According to rev-vdW-DF2, CaGa2Se4 [I-4] has a mean atomic volume of 26 Å^3/atom. When CaGa2Se4 (Fddd) is measured, the volume is 25.00 Å³/atom (diffraction).